DFT results

At the PBEsol level, vanadium replacing Mn in Mn₂Rh₃Sb (P-3m1) (1 of 12 replaced) shows a lattice constant a of 4.341 Å, a lattice constant c of 5.365 Å, a mean distance from the doped site to its 14 nearest neighbours of 2.824 Å and a change in volume per atom of 0.119 %.
At the r²SCAN level, La replacing Ca in SrCaGaSi (Amm2) (1 of 7 replaced) shows a lattice constant a of 4.161 Å, a lattice constant b of 4.597 Å, a lattice constant c of 11.48 Å, a mean distance from the doped site to its 7 nearest neighbours of 3.232 Å and a change in volume per atom of 0.563 %.
According to r²SCAN, RbLaSe₂ (R-3m) has a lattice constant a of 4.466 Å and a lattice constant c of 23.83 Å. In experiments on it, a = 4.431, c = 23.71 Å (153 K, X-ray diffraction).
According to r²SCAN, Pb replacing Ge (next to 6 Fe and 3 Mn) in MnFeGe (P31m) (1 of 9 replaced) has a lattice constant a of 6.663 Å, a lattice constant c of 3.209 Å, a mean distance from the doped site to its 9 nearest neighbours of 2.657 Å and a change in volume per atom of 4.611 %.
According to r²SCAN, Ge substituting for As (site 1 of 2) in In2PAs (R3) (1 in 8) has a lattice constant a of 10.41 Å, a lattice constant c of 12.64 Å, a mean distance from the doped site to its 4 nearest neighbours of 2.661 Å and a change in volume per atom of -0.188 %.
According to PBEsol, a (001) film of MnO2 (about 10 Å thick) (remark: not the ground state) has a lattice constant a of 2.837 Å, a lattice constant b of 13.35 Å, a mean distance to the nearest neighbour of 1.851 Å and a height between the outermost atoms of 10.76 Å.
According to r2SCAN+D3(BJ), S replacing Cl in NbCl₂BrI (Immm) (1 of 12 replaced) has a lattice constant a of 7.426 Å, a lattice constant b of 8.163 Å, a lattice constant c of 9.553 Å, a mean distance from the doped site to its nearest neighbour of 2.159 Å and a change in volume per atom of 0.373 %.
According to PBEsol, MgSc₂Mn (P4/mmm) has a lattice constant a of 3.153 Å, a lattice constant c of 7.744 Å, a density of 3.648 g/cm³, a mean distance to the nearest neighbour of 2.802 Å and a shortest distance between two atoms of 2.685 Å.
According to r²SCAN, Ti₂CrIr (Fm-3m) has a lattice constant a of 6.134 Å, a density of 9.784 g/cm³, a mean distance to the nearest neighbour of 2.656 Å and a shortest distance between two atoms of 2.656 Å.
At the PBEsol level, Ce substituting for La in MgLa2TiO6 (P21/c) (1 in 8) shows a lattice constant a of 5.516 Å, a lattice constant b of 5.580 Å, a lattice constant c of 9.555 Å, a mean distance from the doped site to its 8 nearest neighbours of 2.528 Å and a change in volume per atom of -0.196 %.
At the r²SCAN level, Be substituting for Pb (site 2 of 2) in Pb3O4 (Pbam) (1 in 12) (remark: doubtful) shows a lattice constant a of 6.863 Å.
According to r²SCAN, Li₂TaO₃ (C2/m) has a lattice constant a of 5.231 Å, a lattice constant b of 8.788 Å and a lattice constant c of 5.238 Å.
According to r²SCAN, Al substituting for As in Ti3Mn3SiAs2 (P-62m) (1 in 6) (remark: doubtful) has a lattice constant a of 6.522 Å, a lattice constant c of 3.618 Å, a mean distance from the doped site to its 9 nearest neighbours of 2.630 Å and a change in volume per atom of 0.837 %.
According to r²SCAN, vanadium replacing Nb in Nb₂NiSi₂ (Immm) (doped with 12.5% vanadium) has a lattice constant a of 3.617 Å, a lattice constant b of 5.023 Å, a lattice constant c of 7.677 Å, a mean distance from the doped site to its 15 nearest neighbours of 2.884 Å and a change in volume per atom of -1.295 %.
At the r2SCAN+D3(BJ) level, Ca₂LaN₂ (R-3m) shows a lattice constant a of 3.658 Å and a lattice constant c of 28.30 Å.
At the PBEsol level, CsEuS2 (R-3m) shows a lattice constant a of 4.149 Å, a lattice constant c of 23.68 Å, a density of 4.925 g/cm³, a mean distance to the nearest neighbour of 2.966 Å and a shortest distance between two atoms of 2.802 Å. When CsEuS2 (R-3m) is measured, a = 4.137, c = 24.026 Å.
At the r²SCAN level, Ru replacing Au in A15 Ta₃Au (1 of 8 replaced) shows a lattice constant a of 5.200 Å, a mean distance from the doped site to its 12 nearest neighbours of 2.862 Å and a change in volume per atom of -0.523 %.
According to r²SCAN, Rb₂ZrCl₄Br₂ (I4/m) has a lattice constant a of 7.290 Å and a lattice constant c of 10.68 Å.
At the r²SCAN level, CaLa₂CSn (Cmmm) shows a lattice constant a of 7.356 Å, a lattice constant b of 7.358 Å, a lattice constant c of 5.061 Å, a density of 5.438 g/cm³, a mean distance to the nearest neighbour of 2.779 Å and a mean distance from C to its 6 nearest neighbours of 2.578 Å.
According to HSE06, Pb₇SnS₆Se₂ (P-1) has a lattice constant a of 4.245 Å, a lattice constant b of 7.348 Å and a lattice constant c of 14.70 Å.
According to r²SCAN, Mn replacing Al in Heusler TaCo₂Al (1 of 8 replaced) has a lattice constant a of 5.925 Å, a mean distance from the doped site to its 8 nearest neighbours of 2.563 Å and a change in volume per atom of 0.143 %.
According to r²SCAN, Zr replacing W in ordered W₀.₅Mo₀.₅Ni (P4/mmm) (1 of 8 replaced) has a lattice constant a of 3.745 Å, a lattice constant c of 3.747 Å, a mean distance from the doped site to its 12 nearest neighbours of 2.714 Å and a change in volume per atom of 1.151 %.
According to PBEsol, Sr₆AlSb₂ (P-62m) has a lattice constant a of 8.617 Å, a lattice constant c of 5.082 Å, a density of 4.046 g/cm³, a mean distance to the nearest neighbour of 3.385 Å and a shortest distance between two atoms of 3.277 Å.
According to r2SCAN+D3(BJ), V substituting for Sn in HfSnSe4 (P-3m1) (1 in 6) has a lattice constant a of 3.770 Å, a lattice constant c of 24.66 Å, a mean distance from the doped site to its 6 nearest neighbours of 2.530 Å and a change in volume per atom of -1.636 %.
According to r²SCAN, C replacing N in B₅N₄P (I-4) (1 of 16 replaced) has a lattice constant a of 6.052 Å, a lattice constant c of 3.833 Å, a mean distance from the doped site to its 4 nearest neighbours of 1.637 Å and a change in volume per atom of 0.490 %.
At the r²SCAN level, ordered ScAs₀.₂₅P₀.₂₅Sb₀.₅ (P4/mmm) shows a lattice constant a of 3.999 Å, a lattice constant c of 5.663 Å, a density of 4.852 g/cm³, a mean distance to the nearest neighbour of 2.828 Å, a mean distance from As to its 6 nearest neighbours of 2.829 Å and a mean distance from P to its 6 nearest neighbours of 2.829 Å.
At the r²SCAN level, SrCa₂Ga₂ (I4/mmm) shows a lattice constant a of 4.893 Å and a lattice constant c of 12.98 Å.
At the r²SCAN level, PbCd₇S₈ (Amm2) shows a lattice constant a of 8.453 Å, a lattice constant b of 8.437 Å and a lattice constant c of 11.90 Å.
At the r²SCAN level, Zr₂Ti₃Ni₂ (C2/m) shows a lattice constant a of 10.26 Å, a lattice constant b of 3.972 Å and a lattice constant c of 6.674 Å.
At the r²SCAN level, VPd₁₁ (Cmmm) shows a lattice constant a of 3.860 Å, a lattice constant b of 11.69 Å, a lattice constant c of 7.810 Å, a density of 11.51 g/cm³, a mean distance to the nearest neighbour of 2.697 Å and a shortest distance between two atoms of 2.662 Å.
At the PBEsol level, Cs₂Bi₂O₅ (P1) shows a lattice constant a of 5.891 Å, a lattice constant b of 6.604 Å and a lattice constant c of 6.886 Å.
According to r2SCAN+rVV10, Bi substituting for Ge (site 1 of 8) in Ge8SSe6Te (Pm) (1 in 16) has a lattice constant a of 8.971 Å, a lattice constant b of 3.838 Å, a lattice constant c of 11.19 Å, a mean distance from the doped site to its 3 nearest neighbours of 2.923 Å and a change in volume per atom of 0.649 %.